DFT results

With HSE06+D3(BJ), we obtain for the tantalum niobium oxide TaNbO (P4mm) an atomic volume of 12.8 A^3/atom.

Calculations on CoPSe4 (C2/m) with r2SCAN+rVV10 yield a crystallographic density D_x of 5.603 g cm⁻³, a mean nearest-neighbour distance of 2.367 Å, a length of lattice vector a of 11.87 Å, a unit cell dimension b of 3.453 Å, a cell length c of 5.964 Å and a β angle of the conventional unit cell of 100.2 deg.

Calculations on the cadmium magnesium zinc selenide CdMg3Zn4Se8 (P3m1) with CAM-B3LYP+SOC yield a computed band gap of 4.60 eV.

As measured, PbSnO3 (Fd-3m) has a volume of 15.39 Å³/atom (diffraction). Calculations on PbSnO3 (P4mm) with PBEsol yield an atomic volume of 13.8 A^3/atom.

With r2SCAN+D3(BJ), we obtain for NiNb2S4Se2 (C2/m) a shortest S–X distance (X in the first shell) of 2.173 Å and a longest center-to-vertex distance in the S coordination polyhedron of 2.599 Å.

Calculations on Pb3Te4 (R-3m) with rev-vdW-DF2 yield a crystallographic density D_x of 7.824 g cm⁻³, a mean nearest-neighbour distance of 3.158 Å, a length of lattice vector a of 4.474 Å, a cell length c of 41.58 Å and a ⟨d⟩ from the Pb site to its 6 NNs of 3.211 Å.

With PBEsol, we obtain for the indium gallium aluminum antimonide InGa3AlSb5 (Cm) (remark: doubtful: it relaxed to a cell whose proportions differ from the given one's by over 8%; without LO-TO splitting) a highest-frequency Γ mode without LO–TO splitting of 316 cm⁻¹.

With HSE06, we obtain for Zn4HgSeTe4 (P1) (+2.4% equibiaxial strain in (001)) a computed smallest valence-to-conduction band gap at the same k-point of 1.363 eV, an energy relative to the unstrained structure of 7.344 meV/atom and an average in-plane stress (σ_xx + σ_yy)/2 (tensile > 0) of 1.755 GPa.

Calculations on SnSeS (P4/mbm) (in the PbSeS lattice) with HISS+SOC yield an electronic density of states near the Fermi level (within about 0.4 eV) of 0.025 states/eV per atom.

Calculations on the yttrium indium sulfide Y3InS6 (Cmc21) with PBEsol yield an electron band mass of 0.80 m_0.

Calculations on K2CdSn (Cmcm) with MVS (remark: doubtful: the gap is so narrow that the bands may be inverted) yield an electron band mass of 0.58 m_0.

With PBEsol, we obtain for SrTiPb2O6 (P4mm) an atomic volume of 14.0 A^3/atom.